Task: estimate the GGA-PBEsol result for MoTiTe₄ in P4/mmm (-1.5% equibiaxial strain in (001)).
Answer: mean density of states in a window of roughly ±0.2 eV centred on EF 1.173 states/eV per atom, spin polarization P close to the Fermi level -1.60 %, maximum local spin moment 1.109 μ_B, strain energy per atom 3.210 meV/atom and average in-plane stress (σxx + σyy)/2 (tensile > 0) -1.368 GPa

Task: estimate the GGA-PBE result for ordered K₀.₈Na₀.₂Cl in R-3m (+1.2% equibiaxial strain in (0001)).
Answer: strain energy per atom 0.707 meV/atom and average in-plane stress (σxx + σyy)/2 (tensile > 0) 0.322 GPa

Task: estimate the MACE-MPA-0 (machine-learned potential) result for GaYBN₃ in P3m1.
Answer: softest optical mode frequency at q = 0 (negative if unstable) -177.9 cm⁻¹

Q: What does GGA-PBEsol give for BaAu2 in P6/mmm?
A: The formation energy per atom is -0.68 eV per atom.

Task: estimate the BKS (force field) result for silica in Fddd (ε_[100] = +1%, uniaxial).
Answer: volume per atom 13.8 Å³/atom
As measured, unstrained SiO2 (P3121) has a volume of 12.56 Å³/atom (diffraction).

Task: estimate the PBEsol+U result for Sn₂ZrTiO₆ in R3m (remark: doubtful: it includes the strain energy of another functional's geometry).
Answer: energy relative to the Pmm2 phase -6.17 meV/atom

Q: What does GGA-PBEsol give for Ca2TiCrO6 in P4/mmm?
A: The mean density of states in a window of roughly ±0.2 eV centred on EF is 0.303 states/eV per atom, the spin polarization P close to the Fermi level is 99.60 % and the maximum local spin moment is 1.554 μ_B.

Q: What does GGA-PBE give for BaMgBi2Sb2 in Cm?
A: The volume per atom is 34.1 Å³/atom.